1. Al$_{2}$Se$_{5}$ (I4/m): PBEsol (remark: doubtful) hole eff. mass (directional harmonic avg.) 0.686 m₀
2. Pt$_{4}$Al$_{3}$GaGe$_{4}$ (P-43m): r2SCAN formation energy per atom -0.6 eV per atom
3. MgHg$_{2}$Zn$_{5}$Se$_{8}$ (P3m1), cell parameters taken from MgHg$_{2}$Zn$_{5}$S$_{8}$: HSE06 calculated E$_{g}$ 1.4 eV
4. Cs$_{2}$TlVSe$_{4}$ (I-42m): PBEsol+DMFT maximum long-time d-shell magnetic moment in the paramagnetic phase 0.055 Bohr magnetons, largest instantaneous d-shell magnetic moment 1.748 Bohr magnetons
5. HfCuGaAl (Pmmm): LDA formation energy per atom -0.4 eV per atom
6. SnSe (I4/m): optPBE-vdW formation energy per atom -0.4 eV per atom; vs expt.: SnSe (Pnma): formation enthalpy = -89.96 kJ/mol, or -0.4662 eV/atom
7. GaAl$_{2}$AsBi$_{2}$ (P3m1): PET-OMat-S (machine-learned potential) (remark: without LO-TO splitting) top zone-centre optical mode 334 cm^-1
8. zinc-blende GaN, (110)-plane biaxial strain: +3%, cell clamped out of plane: optB88-vdW E$_{strained}$ − E$_{unstrained}$ 26.45 meV per atom, average in-plane normal stress (+ tensile, − compressive) 11.40 GPa